DFT results

With PBEsol, we obtain for brookite (titania) a volume of 10.6 Å^3/atom. As measured, it has a volume of 10.72 Å³/atom (diffraction). With PBEsol, we obtain for orthorhombic Al4 O10 Si1 Sn1 in Amm2 a volume of 10.1 Å^3/atom. With EAM (force field), we obtain for orthorhombic Al2 Cu1 in Immm (remark: doubtful: it relaxed to a cell whose proportions differ from the given one's by over 8%) a volume of 13.7 Å^3/atom. Experiment gives Al2 Cu1 (I4/mcm) a volume of 14.96 Å³/atom (diffraction). Calculations on SnGe2S5O in P1 with MACE-MPA-0+D3(BJ) (machine-learned potential) yield a volume of 22.8 Å^3/atom.